Computed values

- HgTe (mercury telluride) (space group P3221), shear strain of +3.6% between the [11-20] and [0001] directions: r2SCAN0 calculated band gap 2.07 eV [expt.: unstrained HgTe (zincblende, F-43m): band gap 0.0 eV (298 K, zero-gap, direct)]
- SiP (silicon phosphide) (space group R-3m), under 4.5 GPa: LDA calculated band gap 0.00 eV [expt.: SiP (Cmc21) at ambient pressure: band gap 1.71 eV]
- P2Se (space group P21/m), +1.5% biaxial strain parallel to (001), zero out-of-plane strain: revM11 calculated band gap 4.29 eV
- B1 lead selenide, under 4 GPa: r2SCANh+SOC calculated band gap 0.00 eV [expt.: PbSe (cubic, Fm-3m) at ambient pressure: band gap 0.27 eV (300 K)]
- InWN3 (space group R3c), lattice fixed to that of YWN3: SCAN calculated band gap 1.58 eV
- V2CAsP (space group P2/m): HSE06+D3(BJ) calculated band gap 0.00 eV
- CdInBiSe (space group R3m): HSE calculated band gap 0.00 eV
- α-B (space group R-3m), +1.5% uniaxial strain along [11-20]: HSE calculated band gap 2.18 eV [expt.: unstrained B (phase not stated): band gap 1.6 eV (298 K, indirect)]
- LaNiN (space group P42/mmc): r²SCAN calculated band gap 0.00 eV
- CdMgSSe (space group Cm): r²SCAN calculated band gap 2.21 eV
- Li9NTe3 (space group Pm-3m): LDA calculated band gap 1.92 eV
- KLiS (space group P4/nmm): HSE06@PBE calculated band gap 4.26 eV
- Sr2IrRuFe2Pb4 (space group C222): GGA-PBEsol calculated band gap 0.00 eV
- LaWN3 (space group Pmc21): HSE calculated band gap 1.21 eV [expt.: LaWN3 (R3c): band gap 1.2 eV (powder)]
- Co2P2O7 (cobalt pyrophosphate) (space group C2/m): PBEsol+SOC (remark: doubtful: the gap is so narrow that the bands may be crossed or inverted) calculated band gap 0.10 eV
- Sc3Co6In2Ga (space group C2/m): HSE calculated band gap 0.00 eV